Compound  Symmetry  Case  Theory  Atomic volume [Å³/atom]  measured
intermetallic Ta3VCo2  Fmm2  +0.5% strain applied along the [001] axis  MACE-MPA-0 (machine-learned potential)  15  -
intermetallic TiNb6Al  Amm2  -  PBEsol  17  -
LaAgSbF  P4/nmm  -2% strain applied along the [001] axis  r2SCAN  21  -
intermetallic Ta4VPd  Amm2  +1% strain applied along the [100] axis  SOGGA  16  -
Zr3Au2In  P4/mmm  -  LDA  19  -
VMo2Si3C6  P3m1  +3% strain applied along the [1-100] axis  r2SCAN  11  -
intermetallic TaRh2  Cmmm  +0.75% (100) biaxial strain  PET-MAD-S 1.6 (machine-learned potential)  15  -
BaPdS2O  Cmcm  -  PBEsol  20  -
intermetallic Co8NiAg  P3m1  -  PET-OMat-S (machine-learned potential)  12  -
SbAs5S3Se6  Cm  +3% strain applied along the [100] axis  PET-OMAD-S+D3(BJ) (machine-learned potential)  21  -
Cd5HgS3Te3  Cm  -  Stillinger-Weber (force field)  29  -
CoCd  P6/mmm  spins parallel  PBEsol  17  -
Fe6ZnGe  P4/mmm  -  r2SCAN  12  -
ordered Mg0.4Hg0.4Zn0.2Te  R3m  ordered R3m structure with 12% unlike-atom pairs  r2SCAN  33  -
strontium silver arsenide SrAg6As2  P4/mmm  -  PET-MAD-S 1.6 (machine-learned potential)  20  -
calcium telluride CaTe  R-3m  -  HSE06+D3(BJ)  40  CaTe (Fm-3m): volume = 31.93 Å³/atom (diffraction)
C4N5Se3  P-1  -  rVV10  15  -
Ba2Mg6Si2Ge  Ima2  -  PET-OMat-S (machine-learned potential)  26  -
half-Heusler MgCuSb  -  -  PBEsol+D3(BJ)  19  volume = 19.55 Å³/atom (diffraction)
lithium osmium fluoride LiOsF6  R-3  -  WC  13  -
Mn2Rh3Ge  P-3m1  at 6 GPa  PBEsol  13  -
B2 NbRu  -  -  BEEF-vdW  16  volume = 16.14 Å³/atom (diffraction)
intermetallic Au5NiBi  P4/mmm  -  PET-OMat-S (machine-learned potential)  20  -
Ag5SbS4  C2/m  -  PET-MAD-S 1.6 (machine-learned potential)  20  Ag5SbS4 (Cmc21): volume = 21.06 Å³/atom (diffraction)